When Ge2N2O (space group Cmc21) (+2% uniaxial strain along [010]) is calculated with PET-MAD-S 1.6 (machine-learned potential), the strain energy per atom is 2.324 meV per atom and the tension-positive uniaxial stress is 2.569 GPa. When Li3SbSe2Te2 (space group Cmm2) is calculated with LAK (remark: doubtful: it includes the strain energy of another functional's geometry), the ΔEf is -0.68 eV per atom. When MgScZr (space group I4mm) is calculated with LAK, the ΔEf is -0.06 eV per atom. We ran v2-sregTM on SrMgSeTe (space group R3m) and found that its effective mass of electrons is 0.41 m0. We ran DFT-PBEsol on BiAsTe3 (space group P21/m) and found that its lowest optical phonon frequency at Γ (imaginary shown as negative) is 27.37 cm-1. We ran HSEsol on CdAlSiN3 (space group P21) (remark: without LO-TO splitting) and found that its ω_max(Γ) is 929 cm-1. When In2P2S2Te5Se (space group P1) (+0.5% uniaxial strain along [010]) is calculated with DFT-r2SCAN, the lowest optical phonon frequency at Γ (imaginary shown as negative) is 29.47 cm-1. We ran PET-MAD-S 1.6+D3(BJ) (machine-learned potential) on ScIn3GaN5 (space group R3m) (-0.75% biaxial strain in the (0001) plane) and found that its strain energy per atom is 1.479 meV per atom and its avg. in-plane stress (+ = tension) is -2.233 GPa. When Nb3CN2 (space group I4/mmm) is calculated with vdW-DF-C09, the density of electronic states g(E) within roughly 0.2 eV on either side of the Fermi level is 0.473 states/eV per atom. When Ga2AsSb (space group P4/nmm) (on the lattice of In2AsSb) is calculated with AM05, the calculated bandgap is 0.00 eV. As measured, unstrained GaAs0.5Sb0.5 (alloy, F-43m) has a band gap of 0.81 eV. When In2S2Te (space group Immm) is calculated with PET-OMat-S (machine-learned potential), the lowest optical phonon frequency at Γ (imaginary shown as negative) is -36.51 cm-1. We ran HSE12 on MoB (space group I41/amd) (+1.6% biaxial strain in the (100) plane) and found that its mean atomic volume is 10.3 Å³/atom. Experimentally, unstrained MoB (I41/amd) has a volume of 10.23 Å³/atom (diffraction).